Simulation summary

cesium indium iodide (CsInI2) (P4/nmm, No. 129)
functional: DFT-HSE06
mean atomic volume: 58.9 Å^3/atom

cesium lutetium cadmium sulfide (CsLuCdS3) (R3m, No. 160)
functional: DFT-r2SCAN
ΔE_f: -1.64 eV/atom

paramelaconite (Cu4O3)
functional: a test of r2SCAN+rVV10's magnetic order (no splitting calculated)
average altermagnetic splitting ⟨ΔE⟩ from HSE06: 0.000 eV

lanthanum chromium sulfide (LaCrS3) (Pnma, No. 62)
functional: r2SCANh
electronic band gap (r2SCANh hybrid meta-GGA): 1.16 eV
ΔE_g (smallest vertical gap minus band gap, r²SCANh): 0.00 eV

cesium iron phosphide (Cs5Fe2P4) (C2, No. 5)
functional: DFT-r2SCAN
ΔE_f: -0.41 eV/atom

intermetallic La5FePb3 (P6_3/mcm, No. 193)
functional: DFT-r2SCAN
volumetric mass density: 7.78 g/cm³
decomposition energy (negative if stable): 141 meV/atom
atomisation energy per atom: 4.17 eV/atom
density of states at the Fermi energy: 0.43 per eV per atom

Cl2O5W2 (C2/c, No. 15)
functional: r2SCAN+rVV10
modulus of rigidity (G): 25 GPa
Young's modulus E: 64 GPa

cobalt silicide (Co3Si) (P6_3/mmc, No. 194)
functional: DFT-PBE
ΔE_f: -0.27 eV/atom

barium lead lanthanum iodide (BaPbLaI7) (C2/m, No. 12)
functional: DFT-HSE06
calculated band gap E_g: 3.58 eV

cesium arsenide (Cs3As7) (P2_1/m, No. 11), non-spin-polarized
functional: r2SCAN+rVV10
mean atomic volume: 37.6 Å^3/atom
expt.: Cs3As7 (Pbca): volume 36.98 Å³/atom (diffraction)

barium niobium sulfide (BaNbS3) (P6_3/mmc, No. 194)
functional: DFT-HSE06
calculated band gap E_g: 0.00 eV

nickel vanadium chloride (NiVCl6) (P-31m, No. 162)
functional: r2SCAN+U
volumetric mass density: 2.67 g/cm³
decomposition energy (negative if stable): 52 meV/atom

sodium scandium hafnium oxide (NaScHfO4) (Cmc2_1, No. 36)
functional: DFT-r2SCAN
volumetric mass density: 6.09 g/cm³
decomposition energy (negative if stable): 77 meV/atom
atomisation energy per atom: 6.60 eV/atom

alpha-Cr2O3, transition: Néel
functional: r2SCAN fit to orders, Monte Carlo
Néel temperature T_N from a fit to the energies of magnetic orderings: 267 K
expt.: Néel temperature 40 °C, or 313 K (α, approximate value)

Mn2C6SbBr (P3m1)
functional: r2SCAN+rVV10
mean atomic volume: 16.8 Å^3/atom

C2Cl10O2Pt5 (P1, No. 1)
functional: r2SCAN+D4
calculated minimum direct energy gap: 1.84 eV

BiCsS4Si (P2_1/c, No. 14)
functional: a fit to the RPA's screening (on r2SCAN's bands)
screening parameter μ: 1.19 Å⁻¹

KLiAl2Se4 (I-4)
functional: HSEsol
calculated minimum direct energy gap: 3.62 eV
volumetric mass density: 3.36 g/cm³
decomposition energy (negative if stable): 84 meV/atom

scandium rhodium germanide (Sc2Rh2Ge) (I4/mmm, No. 139)
functional: DFT-r2SCAN
mean atomic volume: 19.1 Å^3/atom

strontium zinc hafnium nitride (Sr2Zn2HfN4) (R-3m, No. 166)
functional: DFT-r2SCAN
volumetric mass density: 7.26 g/cm³
decomposition energy (negative if stable): 27 meV/atom
atomisation energy per atom: 4.49 eV/atom

Ba5Nb2O11 (C2/m, No. 12)
functional: DFT-r2SCAN
mean atomic volume: 15.7 Å^3/atom

zinc manganese iron oxide (ZnMn4Fe2O7) (C2/m, No. 12), element: Fe
functional: PET-OMat, harmonic, on a structure that the potential relaxed and DFT didn't
lowest Γ-point optical phonon frequency from a machine-learned potential (negative if imaginary): 109 cm^-1
ML-potential frequency of the top Gamma-point phonon excluding the LO shift: 479 cm^-1
lowest cell-doubling zone-boundary phonon frequency (MLIP, imaginary modes shown as negative): 77 cm^-1
most negative phonon frequency (MLIP, 0 if no imaginary modes): 0 cm^-1
highest phonon wavenumber calculated with a machine-learning force field: 536 cm^-1
⟨ω_ph⟩ (ML potential): 259 cm^-1

cesium gadolinium sulfide (Cs5GdS4) (C2/c, No. 15)
functional: DFT-PBE
max. atomic moment: 6.90 μB
magnetization: 0.18 T
energy gain of the FM state over the most stable alternative spin configuration: 0.0 meV per magnetic atom

NiFe3O5F (Pna21)
functional: r2SCAN+U
net magnetization: 0.30 μB per atom